- Al2 Ge1 Mn3 (space group Cmmm): GGA-PBEsol energy of formation -0.20 eV per atom
- hexagonal strontium nickelate, at 9 gigapascals: TASK mean electron mass 1.40 electron masses
- C8H7Cl4N2O2 (space group P21/m), at 4.5 GPa: r2SCAN+D3(BJ) lowest optical phonon at the zone centre (negative if imaginary) 51.63 cm⁻¹
- C54 titanium digermanide: PBEsol+DMFT calculated band gap 0.00 eV [lab value: band gap = 0 eV (metallic, no gap)]
- Sn1 Te3 (space group P4/nmm): r²SCAN volume 32.2 Å³ per atom
- Co1 Ni1 Si2 (space group Pmc21), biaxially strained by -1% in the (001) plane: GGA-PBEsol volume 11.5 Å³ per atom
- anti-rutile dititanium nitride: r²SCAN volume 12.3 Å³ per atom [lab value: volume = 12.37 Å³/atom (diffraction)]
- Pt3Cu5 (space group P4mm): MS-PBEl calculated band gap 0.00 eV